First-principles data

When CuAl4 (R-3m) is calculated with EAM (force field), the softest optical mode frequency at q = 0 (negative if unstable) is 72.26 cm-1.

When Si3P4 (P31c) is calculated with DFT-PBEsol, the ρ is 2.483 g/cm3, the average nearest-neighbour interatomic distance is 2.240 Å, the a is 9.602 Å, the c is 6.972 Å and the mean bond length between the P site and its 3 nearest neighbours is 2.254 Å.

We ran optB88-vdW on PtNiGe2 (P21/m) (-0.75% biaxial strain in the (001) plane) and found that its V/N is 15.6 Å³/atom.

We ran DFT-PBEsol on VPtSi (F-43m) and found that its softest optical mode frequency at q = 0 (negative if unstable) is 253.4 cm-1.

We ran vdW-DF-C09 on zinc-blende CdSe (F-43m) (+1.5% uniaxial strain along [001]) and found that its energy relative to the unstrained structure is 0.436 meV/atom and its uniaxial stress (+ tensile, − compressive) is 0.329 GPa.

We ran DFT-PBE on hexagonal InGaO3 (P63/mmc) (-4.5% biaxial strain in the (11-20) plane) and found that its computed minimum direct energy gap is 1.718 eV. As measured, unstrained InGaO3 (β-Ga2O3 type, C2/m) has a band gap of 3.3 eV (approximate).

When vacancy-ordered double perovskite cesium titanium(IV) chloride (at 6 GPa) is calculated with TPSS (remark: doubtful), the hole effective mass (harmonic mean over directions) is 1.572 mₑ.

When HfNbN2 (P4/mmm) (-1% uniaxial strain along [100]) is calculated with DFT-PBEsol, the V/N is 10.9 Å³/atom.

When ScNbSe4 (P-6m2) is calculated with PBE+D3(BJ), the V/N is 22.2 Å³/atom.

When Li2NiMn3O8 (R-3m) (-0.5% biaxial strain in the (0001) plane) is calculated with LDA+U (remark: not the ground state), the maximum local spin moment is 3.065 μ_B. When unstrained LiNi0.5Mn1.5O4 (cation-ordered cubic spinel, P4332) is measured, the ordered moment is 2.8 μB (for Mn, 5 K, neutron powder diffraction).

We ran HSE06@PBE on ordered AlTe0.5Se0.25S0.25 (Pm) (+1% biaxial strain in the (100) plane, other dimensions held) and found that its computed minimum direct energy gap is 2.103 eV.

We ran DFT-PBE on PbFCl-type SrFCl and found that its V/N is 20.4 Å³/atom. Measurements on SrFCl (P4/nmm) find a volume of 19.74 Å³/atom (diffraction).

When AgS (F-43m) is calculated with PBE+D3(BJ), the density of electronic states g(E) within roughly 0.2 eV on either side of the Fermi level is 0.899 states/eV per atom, the average v_F is 4.754 10⁵ m/s, the G_Hill is 1.99 GPa, the aggregate Young's modulus Y (VRH) is 5.91 GPa, the second-order elastic constant C11 is 67.53 GPa and the second-order elastic constant C12 is 67.08 GPa.

When InAl4As3Sb2 (R3m) (on the lattice of GaAl4As3Sb2) is calculated with DFT-PBEsol, the hole effective mass (harmonic mean over directions) is 0.219 mₑ.

When a sheet of Sc2In2SeS3Te2 is calculated with DFT-r2SCAN (remark: doubtful), the VBM depth below vacuum is 5.78 eV.

We ran DFT-PBE on Zr3N2O3 (Cmcm) (at 6 GPa) and found that its computed minimum direct energy gap is 2.980 eV.

We ran DFT-PBE on RhNiAl2 (P4/mmm) (at 1.5 GPa) (remark: without LO-TO splitting) and found that its highest-frequency Γ mode without LO–TO splitting is 390 cm-1.

We ran DFT-PBE on SbAlP2 (P-4m2) and found that its density of electronic states g(E) within roughly 0.2 eV on either side of the Fermi level is 0.341 states/eV per atom and its average v_F is 5.001 10⁵ m/s.

When ordered In0.75Ga0.125Al0.125N (P3m1) is calculated with DFT-PBEsol, the V/N is 14.2 Å³/atom.

When MnZn3 (Cmmm) (on the lattice of MnCu3) is calculated with DFT-PBE, the computed electronic band gap is 0.00 eV.

We ran DFT-r2SCAN on wurtzite InAs (P63mc) and found that its computed minimum direct energy gap is 0.156 eV. In experiments on InAs (wurtzite, P63mc), the band gap is 0.44 eV (nanostructure, 300 K, polarized photocurrent spectroscopy).

We ran GLLB-SC on Ba2NF (P-3m1) (+1.5% biaxial strain in the (0001) plane) and found that its CBM effective mass is 0.74 mₑ.

We ran DFT-PBEsol on NaZnVO4 (Cmcm) (remark: doubtful) and found that its hole effective mass (harmonic mean over directions) is 2.907 mₑ.

We ran DFT-PBEsol on ordered CoGe0.25Si0.75 (R3) (+2% biaxial strain in the (0001) plane) and found that its energy relative to the unstrained structure is 10.60 meV/atom and its mean in-plane stress σ_∥ (positive = tensile) is 7.738 GPa.